Calculated properties

Tb₃GaO₆ (Cmc2₁, no. 36) | r2SCAN | cell volume per atom: 13.4 Å³/atom [experimental value: volume = 13.64 Å³/atom (diffraction)]
TiPd₆Al₂ (C2/m, no. 12) | r2SCAN | cell volume per atom: 14.8 Å³/atom
Pt12CuIn3 (P4/mmm) | r2SCAN | absorption cross section per unit volume of a small sphere in water from 400 to 700 nm: 14 μm²/μm³ | absorption cross section per unit volume of a small sphere in water from 700 to 1350 nm: 4.2 μm²/μm³
Ag₃MnSe₄ (I-42m, no. 121) | HSE06 | calculated bandgap E_g for a single spin orientation: 3.10 eV
CsMo(SO4)2 (P-3) | r2SCAN+U | m_h* (ab plane): 12 m₀
ScIrZnGa (F-43m, no. 216) | r2SCAN | wavelength at the reflectance minimum: 400 nm | reflectivity at the dip wavelength: 39 %
Ca₄Ga₃Si (Pmm2, no. 25) | r2SCAN | wavelength at the reflectance minimum: 440 nm | reflectivity at the dip wavelength: 39 %
Rb₃Ac₂NpSe₆ (C2/m, no. 12) | r2SCAN+rVV10 | hole effective mass at 8 degrees from the direction perpendicular to the bc plane: 6.7 m₀ | m_h* (∥ b): 8.2 m₀ | m_h* (8° from c): 19 m₀
ZrNiPdGa (F-43m, no. 216) | r2SCAN | optical reflectivity R at 450 nm: 43 % | optical reflectivity R at 550 nm: 44 % | optical reflectivity R at 633 nm: 44 % | optical reflectivity R at 650 nm: 42 %
PbSe2O5 (P21/c) | r2SCAN | conduction-band effective mass: 2.60 m₀
Sr₂Ir₃ZnGe₄ (P-4m2, no. 115) | r2SCAN | average volume of strontium atoms by Bader partitioning: 17.3 Å³ | average volume of iridium atoms by Bader partitioning: 24.4 Å³ | average volume of zinc atoms by Bader partitioning: 15.0 Å³ | average volume of germanium atoms by Bader partitioning: 17.2 Å³
CsCl-type YTl (Pm-3m) | r2SCAN | yttrium 4d occupation number per atom: 2.0 | Y 4d-band center vs. E_F (occupied states): -2.07 eV | thallium 6s occupation number per atom: 1.3 | Tl 6s-band center vs. E_F (occupied states): -7.08 eV | thallium 6p occupation number per atom: 2.2 | Tl 6p-band center vs. E_F (occupied states): -2.09 eV